[DFT (LDA)] CdS₂TeZn₂ (space group No. 156) (remark: without LO-TO splitting): highest-frequency Γ mode without LO–TO splitting = 331 1/cm
[DFT-PBEsol] Cd2Mg2SeTe3 (space group P3m1) (remark: without LO-TO splitting): highest-frequency Γ mode without LO–TO splitting = 269 1/cm
[DFT-PBEsol] BiO₅V (space group No. 15), biaxial ε_∥ = +1.5%, (001) plane (remark: without LO-TO splitting): highest-frequency Γ mode without LO–TO splitting = 876 1/cm
[AM05] ScSeF (space group P63/mmc) (remark: without LO-TO splitting): highest-frequency Γ mode without LO–TO splitting = 358 1/cm
[MEAM (force field)] Fe7Al2 (space group P-3m1), at 6 GPa (remark: without LO-TO splitting): highest-frequency Γ mode without LO–TO splitting = 368 1/cm
[DFT-PBEsol] IrTi₇ (space group No. 200) (remark: without LO-TO splitting): highest-frequency Γ mode without LO–TO splitting = 298 1/cm
[DFT (r2SCAN)] AlIn₃N₇Sc₃ (space group No. 160) (remark: without LO-TO splitting): highest-frequency Γ mode without LO–TO splitting = 665 1/cm
[PET-OMAD-S (machine-learned potential)] Li₂MgSSe₃Sn (space group No. 1) (remark: without LO-TO splitting): highest-frequency Γ mode without LO–TO splitting = 374 1/cm
[DFT-PBEsol] AsCuMn (space group No. 129), biaxial ε_∥ = -3%, (001) plane (remark: not the ground state; without LO-TO splitting): highest-frequency Γ mode without LO–TO splitting = 264 1/cm
[PET-OMat-S (machine-learned potential)] ScGa2Al2N5 (space group R3m), -0.5% biaxial strain in the (0001) plane (remark: without LO-TO splitting): highest-frequency Γ mode without LO–TO splitting = 762 1/cm
[DFT (r2SCAN)] NiP₃Si₂ (space group No. 44), +1% axial strain in the [100] direction (remark: without LO-TO splitting): highest-frequency Γ mode without LO–TO splitting = 515 1/cm
[DFT-PBEsol] AlIr₇ (space group No. 225) (remark: without LO-TO splitting): highest-frequency Γ mode without LO–TO splitting = 269 1/cm
[DFT (r2SCAN)] H₆Rb₂Sn (space group No. 164) (remark: without LO-TO splitting): highest-frequency Γ mode without LO–TO splitting = 1590 1/cm
[hybrid DFT (HSE06)] A15 Fe (space group Pm-3n), +2.4% biaxial strain in the (001) plane (remark: without LO-TO splitting): highest-frequency Γ mode without LO–TO splitting = 383 1/cm
[DFT-PBEsol] AgInRh₂ (space group No. 123), at the lattice parameters of Rh₂ZnIn (remark: without LO-TO splitting): highest-frequency Γ mode without LO–TO splitting = 235 1/cm
[r²SCAN+D3(BJ)] AuF₄Rh (space group No. 65), at the lattice parameters of AgRhF₄ (remark: without LO-TO splitting): highest-frequency Γ mode without LO–TO splitting = 539 1/cm
[DFT-PBEsol] zinc zirconate (space group No. 62) (remark: without LO-TO splitting): highest-frequency Γ mode without LO–TO splitting = 717 1/cm
[DFT (r2SCAN)] InP₂Ti₄Zn (space group No. 187) (remark: without LO-TO splitting): highest-frequency Γ mode without LO–TO splitting = 422 1/cm
[DFT-PBEsol] AlLa₂ (space group No. 15) (remark: without LO-TO splitting): highest-frequency Γ mode without LO–TO splitting = 204 1/cm
[DFT (r2SCAN)] zinc-blende ZnS (space group F-43m), +1.6% biaxial strain in the (110) plane (remark: without LO-TO splitting): highest-frequency Γ mode without LO–TO splitting = 266 1/cm [experiment: unstrained ZnS (F-43m): highest zone-centre phonon 277.5 cm⁻¹ (16 K, Raman scattering)]
[LC-ωPBE] antifluorite dilithium telluride, biaxial ε_∥ = -0.5%, (001) plane (remark: without LO-TO splitting): highest-frequency Γ mode without LO–TO splitting = 326 1/cm
[DFT (r2SCAN)] Cl₆GeNa₂Pb (space group No. 146) (remark: without LO-TO splitting): highest-frequency Γ mode without LO–TO splitting = 267 1/cm
[DFT-PBEsol] strontium orthovanadate (space group No. 166) (remark: without LO-TO splitting): highest-frequency Γ mode without LO–TO splitting = 889 1/cm
[DFT-PBEsol] Al₃NiTi₂ (space group No. 166) (remark: without LO-TO splitting): highest-frequency Γ mode without LO–TO splitting = 541 1/cm